Formula  Symmetry  System  measured  Functional  Remark  Result
As1 Ga3 Te3  R3m  -  -  DFT-r2SCAN  doubtful: it relaxed to a cell whose proportions differ from the given one's by over 8%  N(E) within ~0.2 eV of EF 0.040 states/eV per atom
Cu2CdSnTe4  Ama2  -  Cu2CdSnTe4 (stannite, I-42m): density = 6.127 g/cm³ (300 K, X-ray)  DFT-r2SCAN  -  density 5.963 g cm⁻³; ⟨dNN⟩ 2.647 Å; unit cell dimension a 8.776 Å; lattice parameter b 8.829 Å; c-axis lattice parameter 12.49 Å; average Sn-site bond length (4 nearest neighbors) 2.825 Å
tetragonal ZrOS  P4/nmm  -  -  PET-OMat-S (machine-learned potential)  -  compression modulus 161 GPa
Ba-Pd-Ga compound BaPd2Ga  R-3m  (0001) in-plane biaxial strain of -0.5%  -  rev-vdW-DF2  -  N(E) within ~0.2 eV of EF 0.474 states/eV per atom; average electron speed at the Fermi level 5.136 10⁵ m/s
CaSc2FeO6  R-3  -  -  HSEsol  -  largest single-site spin moment (m_max) 2.034 μ_B
B3Al5As3Bi5  R3m  on the lattice of B3Al5As3Sb5  -  DFT-HSE06  -  N(E) within ~0.4 eV of EF 0.069 states/eV per atom
Ta3Au2  I4/mmm  -  -  DFT-r2SCAN  -  N(E) within ~0.2 eV of EF 0.568 states/eV per atom
platinum mercury fluoride (PtHgF6)  R-3  uniaxial strain ε = -1.6% along [0001]  -  DD-RSH-CAM  -  computed bandgap 6.1 eV
C12H32N2Se9  C2  -  -  optB88-vdW  -  formation energy per atom -0.1 eV per atom
Ta-W-Mo compound TaW2Mo5  P42/mmc  -  -  PET-OMat-S (machine-learned potential)  -  average volume per atom 16 A^3/atom
magnesium cerium nickel phosphide (MgCeNi2P2)  P-3m1  -  -  DFT-HSE06  -  N(E) within ~0.2 eV of EF 0.108 states/eV per atom
iron antimonide (Fe2Sb3)  R-3c  (0001) in-plane biaxial strain of +0.75%  -  DFT-HSE06  -  net magnetization 1.1 μB per atom
barium scandium hafnium oxide (Ba3Sc2HfO9)  P-3m1  (0001) in-plane biaxial strain of -1%  -  vdW-DF-cx  -  average volume per atom 14 A^3/atom
Nb-W-Mo compound Nb4W2Mo3  P-3m1  -  -  DFT-HSE06  doubtful: it includes the strain energy of another functional's geometry  formation energy per atom -0.1 eV per atom
ordered Sn0.25Ge0.75P  C2/m  -  -  r2SCAN+D3(BJ)  -  computed bandgap 0.0 eV
Mg-Ir-Pd-In compound Mg4IrPdIn2  P-6m2  -  -  DFT-PBEsol  -  N(E) within ~0.2 eV of EF 0.499 states/eV per atom; polycrystalline shear modulus in the Voigt-Reuss-Hill approximation 29.10 GPa; E_VRH 78.28 GPa; single-crystal elastic constant C11 149.4 GPa; single-crystal elastic constant C12 98.18 GPa; single-crystal elastic constant C13 39.75 GPa
Ba-Co-Ga compound BaCoGa6  P4/mmm  -  -  SevenNet-0 (machine-learned potential)  -  min. optical phonon freq. at Γ (imag. as negative) 52.80 cm-1
scandium ruthenium carbide (Sc2Ru6C)  Fm-3m  -  -  PET-MAD-S 1.6 (machine-learned potential)  -  formation energy per atom -0.2 eV per atom
Al2 As5 B1 Ga1 In1  Cm  -  -  DFT-HSE06  -  computed minimum vertical band gap 1.179 eV; hole effective mass (harmonic mean over directions) 0.353 m0
C24H12B2N4S4  P-1  -  volume = 12.53 Å³/atom (173 K, diffraction)  r2SCAN+D3(BJ)  -  average volume per atom 12 A^3/atom
NpMn2  Fd-3m  -  -  DFT-PBEsol  doubtful  average volume per atom 13 A^3/atom
Zr4In2AlGa  Cmmm  +2% biaxial strain in the (001) plane, other dimensions held  -  DFT-r2SCAN  -  ⟨dNN⟩ 3.080 Å; minimum first-shell coordination distance d_min of Zr 3.077 Å; distance from Zr to its farthest first-shell neighbor 3.147 Å
Ba-Sr-Mg-Ag compound BaSrMg2Ag2  Cmcm  -  -  MVS  -  computed bandgap 0.0 eV
Cd2 Hg2 S1 Se3  P3m1  -  -  DFT-PBEsol  -  polycrystalline shear modulus in the Voigt-Reuss-Hill approximation 14.49 GPa; E_VRH 39.85 GPa; single-crystal elastic constant C11 73.48 GPa; single-crystal elastic constant C12 46.26 GPa; single-crystal elastic constant C13 39.08 GPa; single-crystal elastic constant C33 84.44 GPa
PbCdSTe  R3m  at 0.5 GPa  -  vdW-DF-cx  doubtful: the gap is so narrow that the bands may be crossed or inverted  computed bandgap 0.1 eV
Zr2FeSi2  C2/m  -  -  HSE03  -  N(E) within ~0.2 eV of EF 0.345 states/eV per atom
C2I4O2Pt2  C2/c  -  -  rVV10  -  computed minimum vertical band gap 1.441 eV
Mn1 Ni1 O8 Te2  P-3m1  -  -  DFT-HSE06  doubtful: two programs disagree under PBEsol  computed bandgap 1.9 eV
Ga1 In1 S1 Te1  Ima2  under 1.5 GPa  -  DFT (LDA)  -  computed bandgap 0.2 eV
Ca3GdNP2  Immm  -  -  PBEsol+SOC  -  largest single-site spin moment (m_max) 6.714 μ_B; maximum on-site orbital magnetic moment (absolute value) 0.032 μ_B
inverse Heusler Mn2CoGe  -  (001) in-plane biaxial strain of -0.75%  -  DFT-r2SCAN  doubtful: the run may have ended in a false, metastable or unconverged electronic or spin state  mean in-plane stress (negative in compression) -0.018 GPa
Br2 Cl2 H2 Li1 Rb1  C2  C2 ordered phase, 44% dissimilar pairs  -  DFT-r2SCAN  -  formation energy per atom -1.3 eV per atom